Computed values

Formula  Symmetry  Case  measured  Method  Remark  Result
Y4Pt4O13(101)  Imm2, orthorhombic  -  -  r²SCAN  may be polar  γ_surf 1.64 J/m^2
CaCu2Al  R-3m  -  -  r²SCAN  -  electrical resistivity due to phonon scattering at room temperature in the direction of highest conductivity (r²SCAN plus any spin-orbit coupling correction) 18.55 μΩ cm
ZrNbCN  P4/mmm, tetragonal  -  -  r²SCAN  -  net magnetic moment μ 0.00 μB per atom
Sc2Si2O7  P21/c, monoclinic  -  Sc2Si2O7 (C2/m): volume 11.47 Å³/atom (diffraction)  first-order quasi-harmonic phonons in HSE06 (with r²SCAN's k-mesh correction)  -  HSE06 volume at room temperature including vibrational effects 11.48 Å3/atom; degree of cancellation of the positive part of the thermal expansion by negative-γ phonon modes at room temperature with the HSE06 hybrid functional 14 %
Zr2CoGa8  P4/mmm  (113) surface, no spin  -  r²SCAN  -  vacuum work function 4.47 eV
Tl2Hg3Cd3Sn2As2Se12  C2, monoclinic  -  -  r²SCAN+rVV10  -  net magnetic moment μ 0.00 μB per atom
GaAsO4(310)  I41md, tetragonal  -  -  r²SCAN  -  γ_surf 1.03 J/m^2
PbAs2Te4  C2/m, monoclinic  -  -  r²SCAN+rVV10  -  E_form -0.11 eV/atom
Li4SiSb3  Im-3m, cubic  -  -  r²SCAN, from the optical spectrum  -  ħω_p (Drude) 8.90 eV
Cs4CdGa12Bi6P4  I-43m, cubic  -  -  r²SCAN  -  rigidity modulus 35 GPa; Young modulus 84 GPa
Zn2Ga3RhO8  R-3m, rhombohedral  temperature: 300, bands: hse06, carriers: electrons, doping: 19  -  AMSET (r²SCAN's bands fitted to HSE06's, with spin-orbit coupling)  -  S (AMSET, n_e = 10¹⁹ cm⁻³, T = 300 K) -134 μV/K; maximum n-type power factor at room temperature (AMSET) 4.0 μW/(cm K²); AMSET-calculated best-axis power factor (PF) at room temperature, maximized over electron concentration 4.0 μW/(cm K²); AMSET n-type PF_best/PF_worst at room temperature and the optimal doping for the best axis 1.0; zT_max (n-type, 300 K, assumed κ_lat) 0.10
delafossite YCuO2  R-3m  (01-12) surface  -  r²SCAN  -  γ_surf 0.81 J/m^2
PbSn2TeSe2  Pnma, orthorhombic  temperature: 300  -  Boltzmann equation in PET-MAD, on a structure that the potential relaxed and DFT didn't  -  isotropic average of the lattice thermal conductivity κ_l at room temperature from MLP-based BTE calculations 0.92 W/(m·K); lattice thermal conductivity (LTC) along the highest-LTC direction, MLFF-based BTE, 300 K 1.58 W/(m·K); smallest eigenvalue of κ_lat (ML potential, phonon BTE, T = 300 K) 0.37 W/(m·K); max-to-min anisotropy ratio of the phonon thermal conductivity at room temperature from BTE calculations with a machine-learned force field 4.25; κ_L,avg (300 K, isotopically pure, BTE, MLIP) 0.92 W/(m·K); average phonon broadening relative to mode frequency at room temperature from the BTE with a machine-learning force field 3.39 %
Sc2O3  R-3c  temperature: 300  Sc2O3 (Ia-3): thermal conductivity 16.5 W/(m K) (single crystal)  HSE06  -  lattice thermal conductivity along the c axis at room temperature (BTE, HSE06) 15.81 W/(m·K)
LaRu2RhB2  Cccm, orthorhombic  -  -  r²SCAN  -  E_form -0.57 eV/atom
CaLu2O4  Fd-3m, cubic  -  -  r²SCAN  -  rigidity modulus 52 GPa; Young modulus 137 GPa